First-principles data

Task: estimate the DFT-r2SCAN result for O substituting for N (site 2 of 3) in Sc4InN5 (space group R-3m) (6.67% O).
Answer: a 3.215 angstrom, unit-cell edge length c 39.14 angstrom, mean dopant-site bond length (CN = 6) 2.303 angstrom and relative change in mean atomic volume -0.308 %

Task: estimate the DFT-PBE result for Sn_Zn in MgO2Zn (space group P-4m2, no. 115) (substituted fraction x = 1/8).
Answer: a 3.309 angstrom, unit-cell edge length c 4.624 angstrom, mean dopant-site bond length (CN = 4) 2.236 angstrom and relative change in mean atomic volume 3.348 %

Task: estimate the DFT-PBEsol result for Au2In3Sn (space group R3m).
Answer: a 4.625 angstrom and unit-cell edge length c 22.78 angstrom

Task: estimate the DFT-PBE result for Ge2Sb2Se2Te3 (space group Cm, no. 8).
Answer: a 13.43 angstrom, cell length b 6.062 angstrom, unit-cell edge length c 9.284 angstrom, density ρ 5.566 g/cm^3, ⟨dNN⟩ 2.727 angstrom and β (conventional cell) 132.8 °

Task: estimate the r2SCAN+D3(BJ) result for P_Se (next to 3 W) in NbSe4W (space group P-6m2, no. 187) (substituted fraction x = 1/16).
Answer: a 3.383 angstrom, unit-cell edge length c 12.79 angstrom, mean dopant-site bond length (CN = 3) 2.405 angstrom and relative change in mean atomic volume -0.565 %

Q: What does DFT-PBEsol give for F_O (site 3 of 4) in HfO4Zr (space group P2_1/m, no. 11) (12.5% F substitution)?
A: The a is 5.109 angstrom, the cell length b is 3.626 angstrom, the unit-cell edge length c is 7.140 angstrom, the mean dopant-site bond length (CN = 2) is 2.223 angstrom and the relative change in mean atomic volume is 0.454 %.

Task: estimate the DFT-PBE result for Cd_In (site 2 of 2) in bixbyite In2O3 (space group Ia-3, no. 206) (substituted fraction x = 1/16).
Answer: a 10.32 angstrom, mean dopant-site bond length (CN = 6) 2.296 angstrom and relative change in mean atomic volume 0.574 %

Task: estimate the DFT-PBE result for Ge3Si2C3 (space group P3m1).
Answer: a 3.297 angstrom and unit-cell edge length c 11.78 angstrom

Task: estimate the DFT-PBEsol result for Ni2Cu3 (space group R-3m).
Answer: a 2.481 angstrom and unit-cell edge length c 30.54 angstrom

Task: estimate the DFT-r2SCAN result for SrBiO2I (space group Cmcm).
Answer: a 5.906 angstrom, cell length b 13.70 angstrom, unit-cell edge length c 5.765 angstrom, density ρ 6.487 g/cm^3, ⟨dNN⟩ 2.541 angstrom and shortest nearest-neighbor distance 2.219 angstrom
As measured, it has a = 5.872, b = 13.534, c = 5.736 Å (diffraction, on the paper's own axes).

Task: estimate the DFT-PBEsol result for Ge_Al (site 1 of 3) in Al5Ni (space group C2/m, no. 12) (3.33% Ge doping, in-plane biaxial strain of +4.5%, (001) orientation (pseudocubic {111})).
Answer: a 4.927 angstrom, cell length b 8.696 angstrom, unit-cell edge length c 4.579 angstrom, mean dopant-site bond length (CN = 12) 2.842 angstrom and relative change in mean atomic volume -0.248 %

Task: estimate the DFT-PBEsol result for Ag_Cd in Al2CdSe4 (space group I4_1/amd, no. 141) (substituted fraction x = 1/4).
Answer: a 7.609 angstrom, unit-cell edge length c 10.85 angstrom, mean dopant-site bond length (CN = 4) 2.559 angstrom and relative change in mean atomic volume -0.866 %

Q: What does DFT-PBEsol give for YB12 (space group Fm-3m)?
A: The a is 7.457 angstrom, the density ρ is 3.502 g/cm^3, the ⟨dNN⟩ is 1.794 angstrom and the shortest nearest-neighbor distance is 1.712 angstrom.
In the lab, it shows a = 7.505 Å (powder X-ray diffraction) and a density of 3.43 g/cm³ (UB12 type, X-ray density).

Task: estimate the DFT-PBEsol result for Al4SiO8 (space group C2/m).
Answer: a 11.79 angstrom, cell length b 2.865 angstrom and unit-cell edge length c 9.052 angstrom

Task: estimate the DFT-PBEsol result for Al substituting for In (site 1 of 3) in In3Ga2N5 (space group Cm) (1 in 9).
Answer: a 11.17 angstrom, cell length b 3.346 angstrom, unit-cell edge length c 8.222 angstrom, mean dopant-site bond length (CN = 4) 1.918 angstrom and relative change in mean atomic volume -2.590 %

Task: estimate the DFT-PBE result for H_O (next to 6 Mg) in Mg3O4Zn (space group R-3m, no. 166) (substituted fraction x = 1/36).
Answer: a 3.037 angstrom, unit-cell edge length c 29.70 angstrom, mean dopant-site bond length (CN = 6) 2.245 angstrom and relative change in mean atomic volume 1.270 %

Task: estimate the DFT-r2SCAN result for CoMn (space group Pm-3m, no. 221).
Answer: a 2.843 angstrom

Q: What does DFT-r2SCAN give for Sc_Sn in vacancy-ordered double perovskite Cl6Cs2Sn (space group Fm-3m, no. 225) (substituted fraction x = 1/4)?
A: The a is 10.46 angstrom, the mean dopant-site bond length (CN = 6) is 2.484 angstrom and the relative change in mean atomic volume is -0.508 %.

Task: estimate the DFT-PBEsol result for N_O (site 2 of 2) in Ni3O6Te (space group R3, no. 146) (substituted fraction x = 1/24) (remark: not the ground state).
Answer: a 5.076 angstrom, unit-cell edge length c 13.68 angstrom, mean dopant-site bond length (CN = 4) 1.957 angstrom and relative change in mean atomic volume -0.369 %

Task: estimate the DFT-PBE result for NV (space group P6_3/mmc, no. 194).
Answer: a 2.751 angstrom and unit-cell edge length c 5.299 angstrom

Task: estimate the DFT-PBE result for MoTe2 (space group Pa-3, no. 205).
Answer: a 6.762 angstrom, density ρ 7.544 g/cm^3, ⟨dNN⟩ 2.793 angstrom and shortest nearest-neighbor distance 2.793 angstrom
As measured, MoTe2 (P63/mmc) has a density of 7.7 g/cm³.

Task: estimate the DFT-PBE result for HfTaV4 (space group F-43m, no. 216).
Answer: a 7.220 angstrom

Task: estimate the DFT-PBEsol result for Bi_Mg in CdMgTe2 (space group P3m1, no. 156) (substituted fraction x = 1/9).
Answer: a 4.596 angstrom, unit-cell edge length c 7.542 angstrom, mean dopant-site bond length (CN = 4) 3.055 angstrom and relative change in mean atomic volume 1.962 %

Q: What does DFT-PBE give for CN2Ta6 (space group P-31m, no. 162)?
A: The a is 5.348 angstrom and the unit-cell edge length c is 4.956 angstrom.

Task: estimate the DFT-PBEsol result for Al_Ni in rammelsbergite (As2Ni) (space group Pnnm, no. 58) (25% Al substitution).
Answer: a 4.786 angstrom, cell length b 5.885 angstrom, unit-cell edge length c 3.620 angstrom, mean dopant-site bond length (CN = 6) 2.535 angstrom and relative change in mean atomic volume 5.828 %

Q: What does DFT-r2SCAN give for N_C (next to 2 Ta and 4 Zr) in C3Ta2Zr (space group Pmmn, no. 59) (16.7% N substitution)?
A: The a is 3.198 angstrom, the cell length b is 4.529 angstrom, the unit-cell edge length c is 9.609 angstrom, the mean dopant-site bond length (CN = 6) is 2.299 angstrom and the relative change in mean atomic volume is -1.048 %.

Task: estimate the DFT-PBE result for Pt_Cu in L10 CuNi (space group P4/mmm, no. 123) (substituted fraction x = 1/16).
Answer: a 2.518 angstrom, unit-cell edge length c 3.611 angstrom, mean dopant-site bond length (CN = 12) 2.562 angstrom and relative change in mean atomic volume 1.223 %

Task: estimate the DFT-PBEsol result for HgSe (space group I-4m2) (under -0.75% of biaxial strain in the (001) plane).
Answer: a 4.313 angstrom and unit-cell edge length c 6.184 angstrom

Q: What does DFT-r2SCAN give for P_S (next to 1 Ta and 2 W) in a sheet of MoS6TaW (substituted fraction x = 1/30)?
A: The a is 3.249 angstrom, the cell length b is 16.92 angstrom, the vertical height h between the lowest and highest atoms is 3.123 angstrom, the mean dopant-site bond length (CN = 3) is 2.445 angstrom and the areal strain based on area per atom is 0.070 %.

Task: estimate the DFT-r2SCAN result for Al_Si (next to 1 Ge and 3 Si) in GeSi3 (space group P3m1, no. 156) (substituted fraction x = 1/27).
Answer: a 3.878 angstrom, unit-cell edge length c 6.406 angstrom, mean dopant-site bond length (CN = 4) 2.437 angstrom and relative change in mean atomic volume 0.654 %

Q: What does DFT-r2SCAN give for Cd_Al (site 1 of 5) in Al10NbW (space group P312, no. 149) (2.5% Cd substitution)?
A: The a is 4.937 angstrom, the unit-cell edge length c is 8.901 angstrom, the mean dopant-site bond length (CN = 12) is 2.869 angstrom and the relative change in mean atomic volume is 1.035 %.

Q: What does DFT-PBE give for AsIn3Sb2 (space group P3m1, no. 156)?
A: The a is 4.591 angstrom, the unit-cell edge length c is 11.24 angstrom, the density ρ is 5.365 g/cm^3, the ⟨dNN⟩ is 2.774 angstrom and the mean Sb–neighbor distance (4 nearest neighbors) is 2.847 angstrom.